[r2SCAN] calcium platinum bismuth antimonide (CaPt2BiSb) (#11): average volume per atom = 24 Å³/atom
[SCAN+rVV10] NbSe2H (#160): average volume per atom = 17 Å³/atom
[r2SCAN] intermetallic LaRhIn2 (#63): average volume per atom = 23 Å³/atom [measured: volume = 22.85 Å³/atom (diffraction)]
[EAM (force field)] intermetallic CoCu3 (#139): average volume per atom = 12 Å³/atom
[PET-MAD-S 1.6 (machine-learned potential)] Zr2CN (#123), m/n superlattice, m = 1, n = 1: average volume per atom = 13 Å³/atom
[r2SCAN] MoV4 (I4/m): average volume per atom = 14 Å³/atom
[r2SCAN] intermetallic Ta2Rh2CuAu (#99), m/n superlattice, m = 2, n = 2: average volume per atom = 16 Å³/atom
[r2SCAN] ZrPdGa (P63/mmc): average volume per atom = 17 Å³/atom
[HSE06] intermetallic TaRu2In (#225): average volume per atom = 16 Å³/atom
[HSE06] palladium boride (PdB) (#62): average volume per atom = 10 Å³/atom
[TM] intermetallic TaW (#221): average volume per atom = 17 Å³/atom
[PBEsol] ordered Cd0.75Mg0.25Se (#160): average volume per atom = 28 Å³/atom
[PBEsol] niobium vanadium ruthenium germanide (NbVRu3Ge2) (#160), m/n superlattice, m = 2, n = 2: average volume per atom = 15 Å³/atom
[r2SCAN] Ba2Cu2BiAs (P-6m2), 1 + 1 superlattice: average volume per atom = 28 Å³/atom
[PBEsol] tantalum niobium boride (TaNbB3) (#38), m/n superlattice, m = 1, n = 1: average volume per atom = 10 Å³/atom
[r2SCAN+SOC] francium zinc arsenide (FrZnAs) (#187): average volume per atom = 32 Å³/atom
[r2SCAN] copper platinum cobalt oxide (CuPtCo2O4) (#13), m/n superlattice, m = 2, n = 2: average volume per atom = 10 Å³/atom
[PBEsol] NaAgCdSeS (P3m1), 3 + 3 superlattice: average volume per atom = 22 Å³/atom
[HSE06] intermetallic Mg4Ta2Pd3Pt3 (#123), m/n superlattice, m = 1, n = 1: average volume per atom = 16 Å³/atom
[rev-vdW-DF2] montroydite (HgO) (Pnma): average volume per atom = 17 Å³/atom [measured: volume = 16.07 Å³/atom (diffraction)]
[MACE-MPA-0+D3(BJ) (machine-learned potential)] thorium tin lead sulfide (Th2SnPbS6) (#6), m/n superlattice, m = 1, n = 1: average volume per atom = 24 Å³/atom
[rigid-ion Morse (force field)] calcium tin oxide (CaSnO3) (#63): average volume per atom = 12 Å³/atom [measured: CaSnO3 (Pm-3m): volume = 10.97 Å³/atom (diffraction)]
[r2SCAN] AgInSeS (#7), m/n superlattice, m = 2, n = 2: average volume per atom = 26 Å³/atom
[PET-OMat-S (machine-learned potential)] rubidium aluminum sulfide (RbAlS2) (#40): average volume per atom = 33 Å³/atom